Simulation summary

| crystal | space group | system | method | remark | result | expt. |
|---|---|---|---|---|---|---|
| InAl2P3 | P3m1 | sheet, 2 layers | rVV10 | - | avg. NN distance rNN 2.558 Å; vertical distance between the top and bottom atoms 20.23 Å; average interlayer distance d 11.17 Å | - |
| SnS2 | I-42d | (110) surface, 10.9 Å film | GGA-PBE | - | theoretical energy band gap 1.49 eV | bulk SnS2 (2H polytype, hexagonal layered, P-3m1): band gap = 2.25 eV (single crystal, 300 K, FTIR optical absorption) |
| BiSbSe3 | R3m | sheet, 2 layers | r2SCAN+D4 | - | theoretical energy band gap 0.56 eV | - |
| Hf₅C₂N₃ | C2/m | O_C center, 1 out of 6 | SevenNet-l3i5 (machine-learned potential) | - | substitution energy E_sub -2.73 eV | - |
| B2 cobalt aluminide | - | (110) surface plane, film 8.0 angstroms in thickness | PET-OMat-S (machine-learned potential) | - | surface energy per unit area 2.10 J/m^2 | - |
| InGa₃Se₄ | Cm | free-standing 2D crystal, 1-layer-thick film | RPBE+D3 | doubtful | electron affinity χ 3.85 eV | - |
| ZrSSe | R3m | free-standing 2D crystal, 1-layer-thick film | PBE+D3(BJ) | doubtful | E_vac − E_VBM 6.56 eV | - |
| Sc₂MnSe₄ | I4₁/amd | Sb_Mn center, 1 out of 4 | B3LYP | doubtful: the moment doesn't fit the electron count, so bands are partly filled on this k-mesh | theoretical max. energy gap near EF 0.922 eV; theoretical energy gap between occupied and unoccupied states 0.000 eV; total magnetization of the cell 14.5 μB; maximum atom-resolved spin moment 4.410 μB | - |
| zinc-blende indium(III) antimonide | - | Oᵢ× center, 32-atom cell, Sb-rich growth conditions | GGA-PBE | doubtful: it includes the strain energy of another functional's geometry | E_f -0.32 eV | - |
| InGa₇Se₈ | P3m1 | - | HSE06@PBE | - | theoretical max. energy gap near EF 1.335 eV; theoretical energy gap between occupied and unoccupied states 1.335 eV | - |
| Ga₃AlP₄ | Pmm2 | V_Ga× center (site 2 of 2), 32 atoms/cell | GGA-PBE | doubtful: the moment doesn't fit the electron count, so bands are partly filled on this k-mesh | theoretical max. energy gap near EF 1.273 eV; theoretical energy gap between occupied and unoccupied states 0.000 eV | - |
| AlBAs₂ | P4̄m2 | V_B× center, 32 atoms/cell | HSEsol | - | theoretical max. energy gap near EF 0.984 eV; theoretical energy gap between occupied and unoccupied states 0.000 eV | - |
| rock-salt strontium sulphide | - | (110) surface plane, film 10.7 angstroms in thickness | PET-OMAD-S+D3(BJ) (machine-learned potential) | - | surface energy per unit area 1.19 J/m^2 | - |
| InAl₅N₆ | P3m1 | - | HSE03 | - | theoretical max. energy gap near EF 2.385 eV; theoretical energy gap between occupied and unoccupied states 2.385 eV | - |
| trigonal tellurium | - | (0001) surface plane, film 6.0 angstroms in thickness | RPBE+D3 | - | E_vac − E_VBM 5.68 eV | Te (P3121): ionisation energy = 4.9 eV (photoemission threshold) |
| ScBiSb2Te6 | - | neutral Te vacancy (site 4 of 6) in a sheet, 20-atom cell, from the pure elements | r²SCAN | doubtful: it includes the strain energy of another functional's geometry | E_f 2.00 eV | - |
| CdIn2Se4 | I-42m | - | GGA-PBE | - | formation energy per atom -0.59 eV/atom | - |
| YRu₂Si₂ | I4/mmm | V_Ru× center, 25-atom simulation cell, with respect to the elemental phases | PET-MAD-S 1.6 (machine-learned potential) | - | E_f 2.54 eV | - |
| ZrTiO₄ (zirconium titanate) | I4̄m2 | (100) surface plane, film 5.8 angstroms in thickness | HSE | - | theoretical energy band gap 4.23 eV | bulk ZrTiO4 (alloy, Pbcn): band gap = 3.65 eV (diffuse reflectance at room temperature) |
| BiTeI (bismuth telluride iodide) | - | Si_Bi center in a sheet, +0.75% in-plane biaxial strain, 25% Si doping | PBE+D3(BJ) | doubtful | electron affinity χ 4.92 eV | - |
| Sn₃GeHfSiN₈ | Pm | - | PW91 | doubtful: it includes the strain energy of another functional's geometry | enthalpy of mixing ΔH_mix from the Pm end members Sn₃GeSi₂N₈ and Sn₃GeHf₂N₈ -8.594 meV/atom | - |
| Zr₂NbMn₈Al | P3m1 | - | GGA-PBEsol | doubtful: differences from other cells or methods may come from unequal k-meshes, smearings or other settings | net magnetic moment μ 0.09 μB/atom | - |
| La₂Al₃In | Pmm2 | Hg_Al center (next to 3 Al), 1 out of 12 | r²SCAN | - | density of states within about 0.4 eV of the Fermi energy 0.522 states/eV per atom | - |
| BaFe₂S₃ | Cmcm | (110) surface plane, film 6.8 angstroms in thickness | GGA-PBE | doubtful | density of states within about 0.2 eV of the Fermi energy 0.791 states/eV per atom | - |